{"compound": "cubic AgLaMgNa", "space_group": "F4̄3m", "method": "HSE", "N(E) within ~0.2 eV of E_F [states/eV per atom]": 0.829, "average Fermi velocity [10⁵ m/s]": 4.173}
{"compound": "triclinic Pb₂Hg₃Cs₂S₈", "space_group": "P1̄", "method": "GGA-PBEsol", "directionally averaged hole effective mass (harmonic mean) [m_0]": 1.035, "Voigt–Reuss–Hill shear modulus [GPa]": 7.69, "Hill-averaged Young's modulus [GPa]": 20.03, "ν_VRH": 0.302, "polycrystalline longitudinal elastic wave velocity v_l [km/s]": 2.160}
{"compound": "monoclinic zinc molybdate", "method": "r²SCAN", "volume [Å^3/atom]": 10.9, "experimental value": "ZnMoO4 (P-1): volume 14.27 Å³/atom (diffraction)"}
{"compound": "hexagonal InScS₂", "space_group": "P6₃/mmc", "method": "GGA-PBEsol", "remark": "doubtful", "orientationally averaged electronic relative permittivity ε_r,∞": 11.69, "polarization-averaged long-wavelength refractive index": 3.419}
{"compound": "rhombohedral HgCd₃Se₄", "space_group": "R3m", "method": "SevenNet-0 (machine-learned potential)", "volume [Å^3/atom]": 30.2}
{"compound": "rhombohedral In₄NP₂As", "space_group": "R3m", "method": "r²SCAN", "remark": "without LO-TO splitting", "highest Γ-point phonon frequency [1/cm]": 501}
{"compound": "Pb2MgS3", "space_group": "P-3m1", "method": "r²SCAN", "volume [Å^3/atom]": 23.6}
{"compound": "tetragonal SnCd₂SiAs₄", "space_group": "I4̄2m", "method": "LDA", "N(E) within ~0.2 eV of E_F [states/eV per atom]": 0.098}
{"compound": "hexagonal Zn₂Rb₂AsSb", "space_group": "P6̄m2", "method": "PET-OMat-S (machine-learned potential)", "elastic stiffness c44 [GPa]": 11.19, "ν_VRH": 0.207, "polycrystalline longitudinal elastic wave velocity v_l [km/s]": 3.399, "transverse wave speed c_T in a polycrystalline solid [km/s]": 2.066, "Debye temperature from elastic constants [K]": 213.3}
{"compound": "2H-cuprous aluminate", "system": "-3.6% biaxial strain in the (11-20) plane", "method": "r²SCAN+D3(BJ)-ATM", "strain energy E_s [meV/atom]": 44.34, "mean in-plane stress (negative in compression) [GPa]": -21.18}
{"compound": "monoclinic Zn₂HgSe₃", "space_group": "C2", "method": "Stillinger-Weber (force field)", "B_0 [GPa]": 108}
{"compound": "cubic PbMn₃", "space_group": "Fm3̄m", "method": "r²SCAN", "remark": "not the ground state", "density [g/cm³]": 8.684, "mean nearest-neighbor separation [Å]": 2.848, "unit cell dimension a [Å]": 6.577, "average Pb-site bond length (8 nearest neighbors) [Å]": 2.848}
{"compound": "orthorhombic Ga₃La", "space_group": "Pmmn", "method": "HSE", "theoretical bandgap energy [eV]": 0.00}
{"compound": "trigonal WHf₂S₃Se₃", "space_group": "P3m1", "method": "r²SCAN+rVV10", "Voigt–Reuss–Hill shear modulus [GPa]": 29.16, "Hill-averaged Young's modulus [GPa]": 70.37, "elastic stiffness c11 [GPa]": 143.2, "elastic stiffness c12 [GPa]": 29.07, "elastic stiffness c13 [GPa]": 10.22, "elastic stiffness c33 [GPa]": 41.88}
{"compound": "wurtzite-kesterite silver zinc tin sulfide", "method": "GGA-PBEsol", "remark": "without LO-TO splitting", "highest Γ-point phonon frequency [1/cm]": 342}
{"compound": "rhombohedral Ag₃Ni₂", "space_group": "R3̄m", "method": "PET-OMat-S (machine-learned potential)", "Voigt–Reuss–Hill shear modulus [GPa]": 41.72, "Hill-averaged Young's modulus [GPa]": 112.4, "elastic stiffness c11 [GPa]": 195.9, "elastic stiffness c12 [GPa]": 94.47, "elastic stiffness c13 [GPa]": 79.23, "elastic stiffness c33 [GPa]": 202.9}